The (010) surface of orthorhombic RbVO3 (rubidium metavanadate) (Pbcm, no. 57) (5.7 Å slab) was studied in HSE06 hybrid DFT, where its theoretical smallest direct gap equals 4.642 eV. Experiment gives bulk RbVO3 (Pbcm) a band gap of 3.1 eV (powder, 295 K, diffuse reflectance).

The (110) surface of orthorhombic InAlAsSb (Pmn21, no. 31) (3.7 Å slab) was studied in HSE06 hybrid DFT, where its theoretical smallest direct gap equals 2.395 eV.

Within HSE06 hybrid DFT, the (010) surface of monoclinic AgGaTe2 (silver gallium ditelluride) (P21/c, no. 14) (12.2 Å slab) is found to have a theoretical smallest direct gap of 1.891 eV. In the lab, bulk AgGaTe2 (I-42d) shows a band gap of 1.15 eV.

Within HISS, the (110) surface of cubic KBaSb (F-43m, no. 216) (11.5 Å slab) is found to have a theoretical smallest direct gap of 1.557 eV.

Within r2SCAN meta-GGA, the (010) surface of orthorhombic Li2ZnGeO4 (lithium zinc orthogermanate) (Pmn21, no. 31) (11.0 Å slab) is found to have a theoretical smallest direct gap of 3.978 eV.

The (10-10) surface of trigonal RbKNaSb (P-3m1, no. 164) (4.9 Å slab) was studied in HSE06 hybrid DFT, where its theoretical smallest direct gap equals 0.683 eV.

Within HISS, the (100) surface of orthorhombic In3GaAlSb5 (Imm2, no. 44) (4.5 Å slab) is found to have a theoretical smallest direct gap of 1.676 eV.

Within HSE06 hybrid DFT, the (100) surface of tetragonal Mg2CdZnO4 (I-42m, no. 121) (9.4 Å slab) is found to have a theoretical smallest direct gap of 0.978 eV.

Within HSE12s, the (100) surface of tetragonal AlBN2 (P-4m2, no. 115) (9.8 Å slab) is found to have a theoretical smallest direct gap of 3.848 eV.

The (110) surface of monoclinic Mg3Pb4Se7 (C2/m, no. 12) (8.0 Å slab) was studied in HSE06 hybrid DFT, where its theoretical smallest direct gap equals 2.518 eV.

Within DFT (PBEsol), the (010) surface of monoclinic InAlTe3 (P21/c, no. 14) (12.2 Å slab) is found to have a theoretical smallest direct gap of 0.766 eV.

Within HSEsol, rhombohedral LaH2I (R-3m, no. 166) is found to have a theoretical smallest direct gap of 3.310 eV and a hole mass (harmonic mean over directions) of 0.868 m_e.

Within HSE06 hybrid DFT, rhombohedral LiSnBr3 (R3c, no. 161) is found to have a theoretical smallest direct gap of 3.618 eV.

Within HSE06 hybrid DFT, a thin film exposing the (10-11) face of SrO (strontia) (t ≈ 15 Å, outermost O atoms replaced with Se) is found to have a theoretical smallest direct gap of 1.737 eV.

tetragonal Ba2Se3 (I41md, no. 109) was studied in HSE06 hybrid DFT, where its theoretical smallest direct gap equals 1.654 eV.

Within N12-SX, the (100) surface of tetragonal NaBaAgSnSe4 (I-4, no. 82) (14.8 Å slab) is found to have a theoretical smallest direct gap of 2.083 eV.

Within HSE06 hybrid DFT, a 2D sheet of trigonal Ge2Bi2Se5 (P-3m1, no. 164) (layer count 2) is found to have a theoretical smallest direct gap of 0.880 eV.

A 2D sheet of trigonal InGaSe2 (P3m1, no. 156) (layer count 2) was studied in r2SCAN+D3(BJ), where its theoretical smallest direct gap equals 1.501 eV.

The (10-10) surface of hexagonal Mg3N2 (trimagnesium dinitride) (P63/mmc, no. 194) (9.0 Å slab) was studied in HSE12, where its theoretical smallest direct gap equals 1.554 eV. Measurements on bulk Mg3N2 (anti-bixbyite, Ia-3) find a band gap of 2.8 eV.

A sheet of RhTeBr (P21/m) (2 layers) was studied in HSE12s, where its theoretical smallest direct gap equals 1.649 eV.

Within HSE06+D3, WMoS4 (Cm) is found to have a theoretical smallest direct gap of 2.223 eV. As measured, Mo0.5W0.5S2 (alloy, 2H, P63/mmc) has a smallest direct gap of 1.94 eV (80 K, reflectance spectroscopy).

The (11-20) surface of hexagonal CsRbLa2O4 (P-6m2, no. 187) (3.7 Å slab) was studied in HSEsol, where its theoretical smallest direct gap equals 3.080 eV.

Within r2SCAN meta-GGA, the (010) surface of monoclinic Cs2BeO2 (C2/m, no. 12) (5.9 Å slab) is found to have a theoretical smallest direct gap of 2.310 eV.

Within HSE06@PBE, a 2D sheet of monoclinic BiSb3Se4Te2 (Cm, no. 8) (layer count 3) is found to have a theoretical smallest direct gap of 0.978 eV.

Within rev-vdW-DF2, Li2O (Pnma) is found to have a theoretical smallest direct gap of 5.867 eV.

orthorhombic YTaN2O (Pmc21, no. 26) was studied in HSE06 hybrid DFT, where its theoretical smallest direct gap equals 2.723 eV. As measured, YTaN2O (alloy, Pnma) has a band gap of 2.1 eV (diffuse reflectance).

Within vdW-DF3-opt2, the (100) surface of tetragonal CdHg2Zn2Te5 (I-4m2, no. 119) (8.9 Å slab) is found to have a theoretical smallest direct gap of 0.856 eV.

A 2D sheet of orthorhombic WSTe (Pmma, no. 51) (1L) was studied in rVV10, where its theoretical smallest direct gap equals 1.206 eV.

Within DFT-LDA, the (11-20) surface of Li2BaSrSb2 (P-3m1) (9.7 Å film) is found to have a theoretical smallest direct gap of 0.921 eV.

The (001) surface of monoclinic BeP2 (beryllium diphosphide) (P21/c, no. 14) (6.9 Å slab) was studied in HSEsol, where its theoretical smallest direct gap equals 2.062 eV.

Within HSE06 hybrid DFT, the (100) surface of monoclinic InGa2AlO6 (C2/c, no. 15) (9.3 Å slab) is found to have a theoretical smallest direct gap of 4.236 eV.

Within HSE03, the (001) surface of InRhO3 perovskite (5.3 Å slab) is found to have a theoretical smallest direct gap of 1.872 eV.